trigonal Cu2InAlO4(10-10) slab in No. 164, t_film = 8.1 Å by DFT (PBE) → mean nearest-neighbour (NN) spacing 1.898 Å, distance between the top and bottom atomic planes of the slab 7.775 Å, minimum interatomic distance 1.837 Å
auricupride (AuCu3) by PBEsol+D3 (remark: doubtful: it includes the strain energy of another functional's geometry) → enthalpy of formation -0.1 eV atom⁻¹; vs experimental value: formation enthalpy -26.8 kJ/mol (L12)
NaBiS2 in Fdd2 by DFT (PBE) → theoretical bandgap 1.2 eV; vs experimental value: NaBiS2 (alloy, Fm-3m): band gap 1.4 eV (nanostructure, optical absorption)
NbWS4, neutral vacant S site (Va(S)) (next to 1 Nb and 2 W) in a sheet, 36-atom supercell by DFT (PBEsol) → N(E) within ~0.4 eV of E_F 0.379 states/eV per atom
monoclinic Al3PAs2(010) slab in No. 9, t_film = 11.9 Å by PET-MAD-S 1.6 (machine-learned potential) → surface energy 0.9 J/m2
hexagonal TaWCo6 in No. 187, neutral N at an interstitial site (N(i)), 24-atom supercell by DFT (PBEsol) → maximum host-atom displacement 0.205 Å
SnSiO4, (010)-oriented film, approximately 10 Å in thickness, {110}-oriented in the parent tetragonal frame, selenium in place of the outermost oxygen by DFT (PBE) → N(E) within ~0.2 eV of E_F 0.151 states/eV per atom
α-quartz GeO2 in P3121, (0001) surface, 5.8 Å film by HSEsol → theoretical bandgap 3.4 eV; vs experimental value: bulk GeO2 (hexagonal, quartz type, P3121): band gap 6.6 eV
monoclinic arsenic triselenide (As2Se3) in No. 12 by PBE+D3(BJ) → mean Se–neighbor distance (3 nearest neighbors) 2.635 Å
monoclinic Tl3Al2GaSe5Te in No. 8 by r²SCAN+D4 → enthalpy of mixing ΔH_mix from the Cm end members Tl3Ga3Se5Te and Tl3Al3Se5Te -12.37 meV atom⁻¹
LiAgReI6 in R3, sheet, 1 layer by optB88-vdW → total magnetic moment per atom 0.3 μB per atom
ZnInAlO4 in R3m, (11-20) surface, 6.6 Å film by DFT (PBEsol) → ionization energy 6.2 eV